| Crystal | Space group | System | Functional | Remark | Cell volume per atom [Å³ per atom] | experiment |
|---|---|---|---|---|---|---|
| Ga₅AlN₆ | Cm | biaxially strained by +3% in the (100) plane | GFN1-xTB (tight binding) | - | 13.4 | - |
| BaSrTi₂O₆ | Amm2 | [010] axis strained uniaxially by -1.5% | rigid-ion Morse (force field) | doubtful | 12.4 | - |
| InS | R3m | at 1.5 GPa | vdW-DF-cx | - | 25.2 | InS (Pnnm) at ambient pressure: volume 23.29 Å³/atom (diffraction) |
| HfMo₂N₃ | Cm | - | r2SCAN | - | 10.6 | - |